DFT results

With optB88-vdW, we obtain for wurtzite ZnO (space group P63mc) a theoretical band gap of 1.00 eV. In experiments on ZnO (P63mc), the band gap is 3.3 eV (hexagonal).
With RPBE, we obtain for TiTaN (space group P3m1, No. 156) (in the TiWN lattice) a theoretical band gap of 0.00 eV.
Calculations on YNi2Si2 (space group I4/mmm, No. 139) (in the YPd2Si2 lattice) with LDA yield a theoretical band gap of 0.00 eV.
With HSE06, we obtain for Mg8Si3Ge (space group Pm-3m) a theoretical band gap of 0.43 eV.
With HSE06@PBE, we obtain for LiInO2 (space group I41/amd) a theoretical band gap of 3.31 eV. Measurements on LiInO2 (I41/amd) find an optical gap of 4.0 eV (from a Tauc plot, at an unstated temperature, by diffuse reflectance, on a powder).
Calculations on RuP2 (space group Immm) with vdW-DF yield a theoretical band gap of 0.00 eV. Experiment gives RuP2 (Pnnm) an optical gap of 0.8 eV (300 K, direct).
Calculations on layered alpha-lithium aluminate (+2.25% [0001]/[1-100] shear strain) with LDA yield a theoretical band gap of 6.36 eV.
With PBEsol, we obtain for Hf3WAl2C2 (space group P3m1, No. 156) a theoretical band gap of 0.00 eV.
Calculations on HfSiC2 (space group R3m) (+2% uniaxial strain along [0001]) with optB88-vdW yield a theoretical band gap of 1.24 eV.
Calculations on Mg2Si (space group Fm-3m) (+1.6% uniaxial strain along [111]) with GW (G₀W₀@PBE) yield a theoretical band gap of 0.50 eV. In experiments on unstrained Mg2Si (antifluorite, Fm-3m), the band gap is 0.78 eV.
Calculations on wurtzite magnesium oxide with GW (G₀W₀@PBE) yield a theoretical band gap of 5.67 eV. Experiment gives MgO (Fm-3m) a band gap of 7.67 eV (ground-state structure, not zinc-blende).
With GLLB-SC, we obtain for MgAl2O4 spinel (space group Fd-3m) (at 4.5 GPa) a theoretical band gap of 9.19 eV.
With WC, we obtain for Hf2NbC2N (space group I4mm, No. 107) a theoretical band gap of 0.00 eV.
With PBE+SOC, we obtain for fluorite-type AuIn2 a theoretical band gap of 0.00 eV. In the lab, it shows a band gap of 0 eV (a metal, no gap).
Calculations on fcc iridium (+3.6% [001]/[110] shear strain) with PBEsol yield a theoretical band gap of 0.00 eV. When unstrained Ir (fcc, Fm-3m) is measured, the band gap is 0 eV (a metal, no gap).
With r2SCAN, we obtain for HfTa3Al2C2 (space group P3m1, No. 156) a theoretical band gap of 0.00 eV.
Calculations on α-beryllium sulfate with PBEsol yield a theoretical band gap of 7.01 eV.
Calculations on bcc niobium (at 20 GPa) with LDA yield a theoretical band gap of 0.00 eV. In the lab, Nb (Im-3m) at ambient pressure shows a band gap of 0 eV (a metal, no gap).
With mBJ, we obtain for InBN2 (space group P-4m2) (+1% biaxial strain in the (110) plane) a theoretical band gap of 1.52 eV.
Calculations on CaF2 (space group Fm-3m) (+1.5% biaxial strain in the (001) plane) with PBE0@PBE yield a theoretical band gap of 10.09 eV. When unstrained CaF2 (Fm-3m) is measured, the band gap is 12.6 eV.
Calculations on ilmenite-type cadmium metastannate with BLYP yield a theoretical band gap of 1.15 eV. Experiment gives CdSnO3 (R-3) a band gap of 3.07 eV (ilmenite).
With HSE06@PBE, we obtain for CaMg2Bi2 (space group P-3m1, No. 164) (at 1 GPa) a theoretical band gap of 1.17 eV.
Calculations on ZrAgCuAl (space group P4mm, No. 99) with PBE yield a theoretical band gap of 0.00 eV.
Calculations on SrHgO2 (space group R-3m) (+1.5% biaxial strain in the (0001) plane, other dimensions held) with PBE yield a theoretical band gap of 2.31 eV.